First-principles data

When LaB3O6 in C2/c is calculated with r2SCANh, of the electrons alone, at long wavelengths, the birefringence δ is 0.097 and the index of refraction (n) is 1.750. In the lab, it shows a refractive index of 1.769 (monoclinic, single crystal, at 589 nm, middle principal value). We ran r2SCANh, of the electrons alone, at long wavelengths on LuCuTe2 in P3m1 and found that its birefringence δ is 0.091 and its index of refraction (n) is 3.056. When Tl2ZnSnS4 in I-42m is calculated with r2SCAN, of the electrons alone, at long wavelengths, the birefringence δ is 0.205 and the index of refraction (n) is 2.699. When monoclinic Gd2Mo3O12 is calculated with HSE06, on the structure from r2SCAN+U, of the electrons alone, at long wavelengths, the birefringence δ is 0.053 and the index of refraction (n) is 1.972. When Gd2Mo3O12 (phase not stated) is measured, the refractive index is 1.9102 (at 532.1 nm, greatest principal value). We ran HSE06, on the structure from r2SCAN+rVV10, of the electrons alone, at long wavelengths on defect chalcopyrite MnGa2Se4 and found that its birefringence δ is 0.029 and its index of refraction (n) is 2.495. We ran HSE06, of the electrons alone, at long wavelengths on Sr3W2O9 in R-3c and found that its birefringence δ is 0.116 and its index of refraction (n) is 2.029. When okayamalite (Ca2SiB2O7) is calculated with r2SCANh, of the electrons alone, at long wavelengths, the birefringence δ is 0.004 and the index of refraction (n) is 1.709. We ran HSE06, on the structure from r2SCAN+U, of the electrons alone, at long wavelengths on Li7W5O16 in P1 and found that its birefringence δ is 0.333 and its index of refraction (n) is 2.183. We ran r2SCANh, of the electrons alone, at long wavelengths on Sr(N3)2 in Fddd and found that its birefringence δ is 0.350 and its index of refraction (n) is 1.668. When Pb2ZrTiO6 in I4mm is calculated with r2SCANh, of the electrons alone, at long wavelengths, the birefringence δ is 0.042 and the index of refraction (n) is 2.381. Experimentally, PbZr0.5Ti0.5O3 (alloy, P4mm) has a refractive index of 2.54 (film, ellipsometry at 633 nm). When ordered Mg0.5Cd0.5O in Pmc2_1 is calculated with HSE06, of the electrons alone, at long wavelengths, the birefringence δ is 0.035 and the index of refraction (n) is 1.861. We ran r2SCAN, of the electrons alone, at long wavelengths on ScInTe3 in R3m and found that its birefringence δ is 0.001 and its index of refraction (n) is 3.118.